Calculated properties

Task: estimate the r²SCAN result for a sheet of HfO2.
Answer: electron affinity (EA) 2.8 eV

Q: What does PBE give for MoReS2Se2 in Pm ((001) in-plane biaxial strain of -1.2%)?
A: The DOS near E_F (about ±0.4 eV) is 0.174 states/eV per atom.

Task: estimate the Stillinger-Weber (force field) result for Cd2Hg2STe3 in Pm.
Answer: Hill-averaged shear modulus G_H 18.49 GPa, modulus of elasticity (Hill average) 49.10 GPa, ν_VRH 0.328, longitudinal sound velocity v_l (polycrystalline) 3.237 km s⁻¹, v_t (polycrystal) 1.638 km s⁻¹ and θ_D^el 173.4 K

Q: What does PBEsol give for the indium aluminum nitride InAlN2 in Cm (remark: without LO-TO splitting)?
A: The ω_max(Γ) is 699 1/cm.

Task: estimate the LDA result for γ-BrCu in F-43m (initially cubic ZB).
Answer: cell volume per atom 21 Å³/atom
Measurements on it find a volume of 23.03 Å³/atom (diffraction).

Q: What does LDA give for the niobium vanadium nitride NbVN2 in Pmm2?
A: The DOS near E_F (about ±0.2 eV) is 0.143 states/eV per atom.

Task: estimate the rev-vdW-DF2 result for the tin oxide Sn5O6 in P2_1/c (+3.6% strain along the [001] axis, no transverse cell relaxation).
Answer: energy relative to the unstrained structure 6.024 meV atom⁻¹ and σ (uniaxial, tension positive) 3.217 GPa

Task: estimate the PBE0@PBE result for MoSeTe in P-3m1 (+2.4% biaxial strain in the (0001) plane, other dimensions held).
Answer: calculated energy gap 1.5 eV

Task: estimate the rev-vdW-DF2 result for the tin selenide SnSe in Cmcm (at the lattice parameters of PbSe).
Answer: electron effective mass m* 0.11 m_e

Q: What does MACE-MPA-0 (machine-learned potential) give for the Ag-Au-Sn compound AgAu2Sn in Pmm2?
A: The cell volume per atom is 20 Å³/atom.

Q: What does PBE give for Fe9Ge2Si3Y4 in R-3m?
A: The magnetic moment is 0.2 Bohr magnetons per atom.

Q: What does MS2 give for the lithium cobalt carbide LiCo3C in Pm-3m (spin-polarized, FM) (remark: doubtful)?
A: The cell volume per atom is 11 Å³/atom.

Q: What does PET-OMAD-S (machine-learned potential) give for a sheet of copper telluride CuTe (in-plane ε_xx = ε_yy = +0.5%)?
A: The lowest optical-branch frequency at the BZ center (negative for an imaginary mode) is 63.68 1/cm.

Q: What does PBEsol give for MnZrO3 in R3c (remark: not the ground state)?
A: The cell volume per atom is 12 Å³/atom.

Q: What does RPBE give for Bi2O2Se in I4/mmm ((110) in-plane biaxial strain of -0.8%)?
A: The cell volume per atom is 20 Å³/atom.
Experimentally, unstrained Bi2O2Se (I4/mmm) has a volume of 18.49 Å³/atom (diffraction).

Task: estimate the PBE+U result for the strontium nickel tantalum oxide SrNi2Ta2O9 in Cmc2_1.
Answer: a 23.98 Å, cell length b 5.539 Å and unit cell dimension c 5.517 Å